Ga3AlN3P [R3m, #160], (0001) plane strained biaxially by +2% by hybrid DFT (HSE06) -> calculated band gap 0.98 eV
Sb3AsO4F4 [P1, #1] by HSE06+D3(BJ) -> calculated band gap 4.62 eV
BiSeBr (bismuth selenobromide) [P21/m, #11], shear strain of +1.12% between the [010] and [100] directions by r2SCAN+D3(BJ) -> calculated band gap 1.59 eV [experiment: unstrained BiSeBr (Pnma): optical gap 1.5 eV (light polarised E parallel to c)]
cubic perovskite barium zirconate by DFT (LDA) -> calculated band gap 3.18 eV [experiment: band gap 5.0 eV (perovskite, powder, optical spectroscopy)]
SiGe [P-4m2], +1% uniaxial strain along [100] by DFT (r2SCAN) -> calculated band gap 0.51 eV [experiment: Si0.5Ge0.5 (alloy, amorphous): optical gap 1.45 eV (film, hydrogenated a-Si,Ge:H, about 50 at.% Ge, glow discharge, Tauc plot)]
21R-silicon carbide, uniaxial strain ε = +3.6% along [1-100] by GFN1-xTB (tight binding) -> calculated band gap 2.07 eV [experiment: unstrained SiC (21R, R3m): band gap 2.86 eV (4.2 K, indirect, exciton gap (exciton binding energy not added))]
Sr2Ta2O7 (strontium pyrotantalate) [Cmcm, #63], shear strain of +2.25% between the [100] and [001] directions by GLLB-SC -> calculated band gap 5.20 eV [experiment: unstrained Sr2Ta2O7 (Cmcm): band gap 4.5 eV]
TbAgTe2 [P-421m, #113] by r2SCANh -> calculated band gap 1.62 eV